Computed values

| Crystal | Symmetry | Case | measured | Method | Remark | Result |
|---|---|---|---|---|---|---|
| Ga3AlAs2P2 | Cm, monoclinic | - | - | GGA-PBEsol | - | volume per atom 21.4 Å^3/atom |
| cadmium chloride | I-42d, tetragonal | - | - | GGA-PBE | - | G_H 2.05 GPa; isotropic Young's modulus in the Voigt–Reuss–Hill (VRH) scheme 5.22 GPa; second-order elastic constant C11 5.58 GPa; second-order elastic constant C12 1.44 GPa; second-order elastic constant C13 5.23 GPa |
| CdMnTe2 | P4/mmm, tetragonal | - | - | PBE+SOC | not the ground state | largest atomic spin magnetic moment 4.336 μB |
| NaInS2 | Pna2_1, orthorhombic | - | NaInS2 (R-3m): volume 20.76 Å³/atom (diffraction) | GGA-PBEsol | - | volume per atom 26.7 Å^3/atom |
| PtPdSi2 | Pmc2_1, orthorhombic | -2% biaxial strain in the (001) plane | - | GGA-PBE | - | lattice parameter a 3.487 Å; unit cell dimension b 5.977 Å; unit-cell parameter c 5.754 Å; density 9.906 g/cc; mean NN distance 2.446 Å; minimum distance from Pt to its nearest neighbors 2.437 Å |
| L12 FeNi3 | - | - | C11 246 GPa (298 K), C12 148 GPa (298 K), C44 124 GPa (298 K) | MEAM (force field) | - | G_H 94.71 GPa; isotropic Young's modulus in the Voigt–Reuss–Hill (VRH) scheme 242.6 GPa; second-order elastic constant C11 287.1 GPa; second-order elastic constant C12 133.0 GPa; second-order elastic constant C44 108.7 GPa; Hill-averaged Poisson ratio 0.281 |
| BiSbTe3 | P3m1, trigonal | at 1 GPa | - | rev-vdW-DF2 | - | volume per atom 32.8 Å^3/atom |
| zinc blende boron phosphide | F-43m, cubic | - | Poisson's ratio 0.19, microindentation hardness 37 GPa (sphalerite, low-temperature form), Debye temperature 950 K (calorimetric, T→0 limit from published cryogenic heat capacities) | GGA-PBEsol | - | Hill-averaged Poisson ratio 0.134; empirically predicted hardness H_V 24.70 GPa; isotropic aggregate V_P 11.36 km s⁻¹; isotropic aggregate V_S 7.380 km s⁻¹; elastic-constant Debye temperature T_D 1066 K |
| GaAlN2 | R3m, rhombohedral | - | - | GGA-PBE | - | theoretical VBM–CBM gap 2.52 eV |
| FeSeS | Pmn21 | -2.4% biaxial strain in the (100) plane | - | PET-OMAD-S (machine-learned potential) | without LO-TO splitting | highest-frequency Γ mode without LO–TO splitting 438 cm⁻¹ |
| ZnCdNi4O8 | F-43m, cubic | no spin | - | PW91+U | - | volume per atom 10.3 Å^3/atom |
| Pd2CuSn | P-6m2, hexagonal | on the lattice of Au2CuSn | - | rev-vdW-DF2 | - | electronic density of states near the Fermi level (within about 0.2 eV) 0.546 states/eV per atom; average electron speed at the Fermi level 5.489 10⁵ m/s |
| Al2TeSe | - | 2D form | - | HSE06@PBE | doubtful | IP 5.85 eV |
| AlBNP | P3m1, trigonal | - | - | r²SCAN | - | E_form -0.87 eV atom⁻¹ |
| AgCuAl2 | Cm, monoclinic | +1.6% uniaxial strain along [001] | - | vdW-DF | - | electronic density of states near the Fermi level (within about 0.2 eV) 0.340 states/eV per atom; average electron speed at the Fermi level 10.16 10⁵ m/s |
| Zr2TiMoSi8 | P2, monoclinic | - | - | GGA-PBE | doubtful: it includes the strain energy of another functional's geometry | E_form -0.50 eV atom⁻¹ |
| Sr4ZrTi3O12 | Pmmm, orthorhombic | at 2 GPa | - | r²SCAN | - | lattice parameter a 3.979 Å; unit cell dimension b 5.589 Å; unit-cell parameter c 11.18 Å; density 5.191 g/cc; mean NN distance 2.105 Å |
| SnPtS2Te2 | P2/m | -0.75% biaxial strain in the (001) plane | - | TPSS | - | electronic density of states near the Fermi level (within about 0.2 eV) 0.232 states/eV per atom |
| 4H-silicon carbide | - | - | SiC (3-layer polytype, F-43m): highest zone-centre phonon 795 cm⁻¹ (Raman) | GGA-PBE | without LO-TO splitting | highest-frequency Γ mode without LO–TO splitting 896 cm⁻¹ |
| Ga5Al3N8 | Cm, monoclinic | -1.2% biaxial strain in the (001) plane | - | MACE-MPA-0 (machine-learned potential) | - | volume per atom 11.1 Å^3/atom |
| Sr2RuNbO6 | P4/mmm | -1.5% biaxial strain in the (001) plane | - | MACE-MPA-0 (machine-learned potential) | - | energy relative to the unstrained structure 5.416 meV/atom; average in-plane stress (tensile positive) -4.472 GPa |
| InGa3Sb3As | Cm | - | - | LDA | - | lowest zone-centre optic mode frequency (negative when imaginary) 37.68 cm⁻¹ |
| lead telluride | - | 2D form, on the lattice of SnTe | - | LDA | - | lowest zone-centre optic mode frequency (negative when imaginary) 37.13 cm⁻¹ |
| CuInW2O8 | P2, monoclinic | +1% uniaxial strain along [001] | - | GGA-PBEsol | - | lattice parameter a 4.760 Å; unit cell dimension b 5.767 Å; unit-cell parameter c 5.036 Å; density 8.099 g/cc; mean NN distance 1.902 Å; minimum distance from Cu to its nearest neighbors 2.073 Å |